Calculated properties

InGa3N4 (space group I-42m), neutral N vacancy, 32-atom cell by BLYP → calculated largest energy gap near the Fermi level 1.651 eV, calculated highest occupied to lowest unoccupied eigenvalue gap 0.000 eV; vs experiment: In0.25Ga0.75N (alloy, wurtzite, P63mc): band gap = 2.71 eV (film, spectroscopic ellipsometry)
CsPbCO$_3$F (space group P$\bar{6}$m2) by HSE06 → calculated largest energy gap near the Fermi level 4.724 eV, calculated highest occupied to lowest unoccupied eigenvalue gap 4.724 eV; vs experiment: band gap = 4.1 eV (experimental value quoted from Tran et al. 2014)
ordered GeSe$_{0.25}$Te$_{0.75}$ (space group Cm), neutral $\mathrm{Ge_{Te}}$ defect (site 2 of 3), 32-atom host supercell by PBEsol → calculated largest energy gap near the Fermi level 0.251 eV, calculated highest occupied to lowest unoccupied eigenvalue gap 0.000 eV
BaY$_2$O$_4$ (space group Cmcm), neutral $\mathrm{Va_{Y}}$ defect, 28-atom host supercell by sX-LDA (remark: doubtful) → calculated largest energy gap near the Fermi level 1.772 eV
PtSe$_2$, $\mathrm{Cl_{Se}}$ defect in a sheet, 7.14% Cl doping by HSE06 → calculated largest energy gap near the Fermi level 1.694 eV, calculated highest occupied to lowest unoccupied eigenvalue gap 0.000 eV
MgPbSSe (space group P2/m), neutral $\mathrm{Pb_{S}}$ defect, 32-atom host supercell by vdW-DF-C09 → calculated largest energy gap near the Fermi level 0.401 eV, calculated highest occupied to lowest unoccupied eigenvalue gap 0.000 eV
ordered Cd$_{0.5}$Zn$_{0.5}$O (space group Cm), neutral $\mathrm{Va_{Cd}}$ defect (site 2 of 4), 32-atom host supercell by HSE06 → calculated largest energy gap near the Fermi level 0.754 eV, calculated highest occupied to lowest unoccupied eigenvalue gap 0.169 eV, net spin magnetization integrated over the cell 2 Bohr magnetons, highest spin magnetic moment among all atomic sites 0.542 Bohr magnetons
NaInGe2O6 (space group C2/c), neutral F interstitial, 40-atom cell by HISS → calculated largest energy gap near the Fermi level 4.287 eV, calculated highest occupied to lowest unoccupied eigenvalue gap 4.287 eV, net spin magnetization integrated over the cell 1 Bohr magnetons, highest spin magnetic moment among all atomic sites 0.802 Bohr magnetons
SrLu$_2$O$_4$ (space group I4$_1$/amd), $\mathrm{Cl_{O}}$ defect, substituted fraction x = 1/16 by r2SCAN → calculated largest energy gap near the Fermi level 3.773 eV, calculated highest occupied to lowest unoccupied eigenvalue gap 0.000 eV
In3AlN4 (space group Pc) by r2SCAN-L → calculated largest energy gap near the Fermi level 0.606 eV, calculated highest occupied to lowest unoccupied eigenvalue gap 0.606 eV
ferroelectric LiNbO$_3$ (space group R3c), $\mathrm{Te_{Nb}}$ defect, 7.14% Te doping by HSE06 → calculated largest energy gap near the Fermi level 2.813 eV, calculated highest occupied to lowest unoccupied eigenvalue gap 1.004 eV, net spin magnetization integrated over the cell 1 Bohr magnetons, highest spin magnetic moment among all atomic sites 0.161 Bohr magnetons; vs experiment: undoped LiNbO3 (R3c): band gap = 4.0 eV (approximate)
Y$_2$Sc$_5$InN$_8$ (space group R3m), neutral $\mathrm{Va_{Y}}$ defect (site 2 of 2), 48-atom host supercell by HSE06 (remark: doubtful: the moment doesn't fit the electron count, so bands are partly filled on this k-mesh) → calculated largest energy gap near the Fermi level 1.292 eV, calculated highest occupied to lowest unoccupied eigenvalue gap 0.000 eV, net spin magnetization integrated over the cell 2 Bohr magnetons, highest spin magnetic moment among all atomic sites 0.462 Bohr magnetons
KSO$_4$ (space group P$\bar{1}$) by HSE06 (remark: doubtful: it relaxed to a cell whose proportions differ from the given one's by over 8%) → calculated largest energy gap near the Fermi level 6.772 eV, calculated highest occupied to lowest unoccupied eigenvalue gap 6.772 eV
SrLa$_2$P$_2$N$_6$ (space group P$\bar{1}$), neutral $\mathrm{Va_{P}}$ defect, 33-atom host supercell by r2SCAN+D4 → calculated largest energy gap near the Fermi level 0.973 eV, calculated highest occupied to lowest unoccupied eigenvalue gap 0.973 eV
LaCu$_3$S$_3$ (space group R$\bar{3}$), $\mathrm{N_{S}}$ defect, substituted fraction x = 1/12 by HSE06 → calculated largest energy gap near the Fermi level 2.049 eV, calculated highest occupied to lowest unoccupied eigenvalue gap 0.000 eV
post-titanite CaGe$_2$O$_5$, $\mathrm{Se_{Ge}}$ defect (6-fold site), substituted fraction x = 1/8 by r2SCAN → calculated largest energy gap near the Fermi level 2.850 eV, calculated highest occupied to lowest unoccupied eigenvalue gap 2.850 eV